First-principles data

SrSn₄ (space group Cmcm), lattice constants a < c < b by r2SCAN -> lattice constant a 4.607 Å, lattice constant b 17.544 Å, lattice constant c 7.180 Å [lab value: a = 4.618, b = 17.372, c = 7.06 Å (293 K, diffraction, on the paper's own axes)]
YRh3 (space group P63/mmc) by r2SCAN -> lattice constant a 5.222 Å, lattice constant c 17.378 Å [lab value: a = 5.222 Å (CeNi3 type)]
sphalerite-structure AlN:(Ca,Si) with 12.5 at.% Ca and 12.5 at.% Si relative to all cations, unstressed, disorder represented by a single Al₃₆Ca₆Si₆N₄₈ quasirandom cell by r2SCAN+rVV10 (remark: not checked against measurements) -> lattice constant a 4.440 Å
Al₀.₆₇Sc₀.₃₃N with 8.33% cation-site Y doping in the layered-hexagonal (h-BN-type) phase, layers held planar, epitaxial constraint: wurtzite-phase (0001), biaxial strain 0%, single quasirandom configuration, Al₂₈Sc₁₆Y₄N₄₈ by r2SCAN (remark: not checked against measurements) -> lattice constant a 3.329 Å, lattice constant c 4.591 Å
wurtzite GaN with Li on 12.5% of the cation sites and Zr on 25% of the cation sites, stress-free, one quasi-random Ga30Zr12Li6N48 cell by r2SCAN (remark: not checked against measurements) -> lattice constant a 3.335 Å, lattice constant c 5.139 Å
layered hexagonal (held flat) ZnO with Na on 4.17% of the cation sites and Sc on 4.17% of the cation sites, stress-free, one quasi-random Zn44Na2Sc2O48 cell by PBEsol (remark: not checked against measurements) -> lattice constant a 3.434 Å, lattice constant c 4.479 Å
Al₀.₆₇Sc₀.₃₃N with 12.5% cation-site In doping in the layered-hexagonal (h-BN-type) phase, layers held planar, unstressed, disorder represented by a single Al₂₆Sc₁₆In₆N₄₈ quasirandom cell by PBEsol (remark: not checked against measurements) -> lattice constant a 3.486 Å, lattice constant c 4.368 Å
wurtzite AlN with 16.7% Lu on the cation sublattice, (0001) film, -2% biaxial strain, one Al₄₀Lu₈N₄₈ SQS by r2SCAN+rVV10 (remark: not checked against measurements) -> lattice constant a 3.143 Å, lattice constant c 5.129 Å
layered hexagonal (held flat) Al0.67Sc0.33N with B on 16.7% of the cation sites, clamped to the wurtzite phase's (0001) plane at -2% biaxial strain, one quasi-random Al24Sc16B8N48 cell by PBEsol (remark: not checked against measurements) -> lattice constant a 3.158 Å, lattice constant c 4.828 Å
vacancy-compensated Hf-doped zinc-blende GaN (Hf on 12.5% and vacancies on 4.17% of cation sites), unstressed, disorder represented by a single Ga₄₀Hf₆N₄₈ quasirandom cell by r2SCAN+rVV10 (remark: not checked against measurements) -> lattice constant a 4.530 Å
GaN with 25% cation-site Yb doping in the layered-hexagonal (h-BN-type) phase, layers held planar, unstressed, disorder represented by a single Ga₃₆Yb₁₂N₄₈ quasirandom cell by r2SCAN+rVV10 (remark: not checked against measurements) -> lattice constant a 3.463 Å, lattice constant c 4.700 Å
polar orthorhombic (Pca21) HfO2 with Sn on 18.8% of the cation sites, stress-free, one quasi-random Hf26Sn6O64 cell by r2SCAN+rVV10 (remark: not checked against measurements) -> lattice constant a 5.252 Å, lattice constant b 5.009 Å, lattice constant c 5.053 Å
wurtzite Al₀.₇₅Sc₀.₂₅N with 8.33% Y on the cation sublattice, (0001) film, +2% biaxial strain, one Al₃₂Sc₁₂Y₄N₄₈ SQS by r2SCAN (remark: not checked against measurements) -> lattice constant a 3.353 Å, lattice constant c 4.929 Å
B2 ScCu (space group Pm-3m) by r2SCAN -> lattice constant a 3.2369 Å [lab value: a = 3.256 Å (diffraction)]
GaN with 12.5% cation-site B doping in the layered-hexagonal (h-BN-type) phase, layers held planar, unstressed, disorder represented by a single Ga₄₂B₆N₄₈ quasirandom cell by LDA (remark: not checked against measurements) -> lattice constant a 3.144 Å, lattice constant c 5.004 Å
ScNi₂Si₂ (space group I4/mmm) by r2SCAN -> lattice constant a 3.7924 Å, lattice constant c 9.5328 Å [lab value: a = 3.806, c = 9.579 Å (tetragonal)]